Calculated properties

Zn2As2O7 (space group C2/m) by DFT-HSE06 → calculated band gap 4.2 eV
cristobalite-type BAsO4 by G0W0 with spin-orbit coupling → calculated band gap 8.3 eV
Sc5GeS5 (space group C2/m) by DFT-r2SCAN → calculated band gap 0.0 eV
HfMoN2 (space group Pnma) by DFT-HSE06 → calculated band gap 0.0 eV
ScTi2N2 (space group Immm) by DFT-r2SCAN → calculated band gap 0.0 eV
Mg4ZnO5 (space group C2/m) by DFT-r2SCAN → calculated band gap 4.3 eV
VBO4 (space group I-4) by DFT-HSE06 → calculated band gap 4.5 eV
HfV3O9 (space group Cc) by DFT-HSE06 → calculated band gap 2.1 eV
thortveitite-type Zn2V2O7 by DFT-HSE06 → calculated band gap 3.6 eV
ZnBeTe2 (space group P-4m2) by GW (G0W0@HSE06) → calculated band gap 3.1 eV
MgBeSi2P4 (space group I-4) by DFT-HSE06 → calculated band gap 2.0 eV
Ga4TeSe3 (space group P63mc) by DFT-HSE06 → calculated band gap 1.4 eV
CoSn8 (space group P-62m) by DFT-r2SCAN → calculated band gap 0.0 eV
KNa4Cl5 (space group R-3m) by DFT-HSE06 → calculated band gap 6.6 eV
LiCa2Si2 (space group P4/mbm) by DFT-r2SCAN → calculated band gap 0.0 eV
Ag2HgSnSe2S2 (space group C2) by r2SCAN+rVV10 → calculated band gap 0.2 eV
BaIn4Se7 (space group Pmn2_1) by DD-r2SCANH with spin-orbit coupling → calculated band gap 2.6 eV
paraelectric SbSI by DFT-HSE06 → calculated band gap 2.3 eV [experimental value: band gap 1.9 eV (powder, room-temperature diffuse reflectance)]
cubic Laves phase YCo2 by DFT-r2SCAN → calculated band gap 0.0 eV [experimental value: band gap 0 eV (a metal, no gap)]
NaCuHfSe3 (space group Pnma) by DFT-HSE06 → calculated band gap 1.1 eV [experimental value: NaCuHfSe3 (P21/m): band gap 1.3 eV (powder, diffuse reflectance)]
Ca5B4SeO14 (space group P4/mnc) by DFT-HSE06 → calculated band gap 4.3 eV
La3MnFeSe7 (space group P6_3) by DFT-r2SCAN → calculated band gap 1.1 eV
CoAs (space group Pnma) by DFT-r2SCAN → calculated band gap 0.0 eV [experimental value: band gap 0 eV (a metal, no gap)]
Fe4CoAl2 (space group R-3m) by DFT-r2SCAN → calculated band gap 0.0 eV